Calculated properties

Crystal, Space group, Case, Method, Remark, Result, experiment
orthorhombic W2ReSi6, No. 69, hydrogen interstitial defect (H_i), r2SCAN, -, binding energy of one added H atom -2.03 eV; volume that one added H atom takes up 3.9 Å³, -
cubic Cu6TeS2, No. 227, -, HSE06, -, calculated band gap 0.6 eV, -
BaFeO2, P4/mmm, -, r2SCAN, -, net magnetic moment 0.0 μB/atom, -
Lu2ZnSe4, Pnma, -, r2SCAN, -, formation energy -1.7 eV/atom, -
Sc5Hf6N12, P-3m1, -, r2SCAN, -, bulk modulus 209 GPa, -
CsAlSi, P4/nmm, -, r²SCAN+rVV10, -, net magnetic moment 0.0 μB/atom, -
triclinic lithium perrhenate, No. 2, -, HSE06, -, calculated band gap 5.7 eV, -
tetragonal MgNi2O4, No. 141, element: O, r²SCAN+U, -, energy of a vacancy of O in a face 2.37 eV, -
rhombohedral Nb5S8F2, No. 160, -, r²SCAN+rVV10, -, density 4.23 g/cm³; energy above competing phases 43 meV/atom; cohesive energy 5.61 eV/atom; states at Fermi level 0.19 per eV per atom, -
triclinic ZnIn6Al2SnN10, No. 1, compare: mixture, RPBE, -, volume in RPBE 14.73 Å³ per atom; formation energy in RPBE -0.032 eV per atom, -
cubic Mg2Ir6B, No. 225, -, r2SCAN, -, formation energy -0.3 eV/atom, -
trigonal LiSr4BiTe3, No. 164, neutral tellurium vacancy (VTe), r²SCAN+rVV10, -, change of the net moment by a vacancy 0.00 μB, -
orthorhombic Ca4SiTe2, No. 62, -, r2SCAN, -, formation energy -1.2 eV/atom, -
monoclinic Ga2Ge2O7, No. 14, carriers: electrons, "HSE06 with spin-orbit coupling where it matters, at 300 K", -, density-of-states mass of the electrons in HSE06 0.32 mₑ, -
orthorhombic hafnium(IV) nitride, No. 62, -, r2SCAN, -, bulk modulus 242 GPa, "Hf3N4 (I-43d): bulk modulus 227 GPa (powder, compression measurements)"
orthorhombic Sc2Hf2Zr3NbN8, No. 65, -, LDA, -, shear modulus 176 GPa; Young's modulus 439 GPa, -
tetragonal Nb5Se2S2, No. 86, -, r2SCAN, -, shear modulus 54 GPa; Young's modulus 142 GPa, -
D019 Zr3Al, -, -, r2SCAN, -, calculated band gap 0.0 eV, "Zr3Al (Pm-3m): band gap 0 eV (a metal, no gap)"
thortveitite-type In2Ge2O7, C2/m, -, r2SCAN, -, density 5.66 g/cm³; energy above competing phases -5 meV/atom; cohesive energy 4.79 eV/atom, -
rock-salt strontium selenide, -, -, HSE06, -, calculated band gap 3.1 eV, "band gap 3.81 eV (NaCl type, single crystal, 2 K, indirect, X conduction band to Gamma valence band)"
hexagonal molybdenum diselenide, No. 187, -, HSE06+D3, -, volume 21 Å³/atom, -
tetragonal La4Ni2ThTe8, No. 82, -, r²SCAN+rVV10, -, formation energy -1.5 eV/atom, -
monoclinic Sr2HgGe3(PO4)6, No. 12, -, r²SCANh, -, formation energy -2.4 eV/atom, -
monoclinic ordered Mg0.5Cd0.5SiP2, No. 7, (110) facet, r²SCAN+rVV10, may be polar, surface energy 1.0 J/m2, -
triclinic Mg4HfSn4GeF30, No. 2, -, "derived from HSE06, and from the study of self-trapping (r²SCAN, with the carrier's self-interaction removed), with any spin-orbit correction", -, "calculated band gap, with any spin-orbit shift, less the depth of the self-trapped hole's level 1.20 eV", -
hexagonal molybdenum trioxide, No. 176, (12-30) facet, r²SCAN+U+rVV10, -, surface energy 0.5 J/m2, -
Li3Mg2Be2Al3S10, I-42d, -, r2SCAN, -, shear modulus 30 GPa; Young's modulus 76 GPa, -
rhombohedral Sr2Mo3O8, No. 160, -, HSE06, -, calculated band gap 2.3 eV, -
monoclinic Ca2Gd3Bi3TeO13, No. 12, -, r2SCAN, the magnetic order is undecided, net magnetic moment 0.0 μB/atom, -
hexagonal Pd6In2B, No. 186, -, PBEsol, -, calculated band gap 0.0 eV, -
HoTi31C31H, Cm, -, r2SCAN, -, formation energy -0.9 eV/atom, -
rhombohedral Li2VCl6, No. 148, -, HSE06, -, calculated least direct gap 2.26 eV, -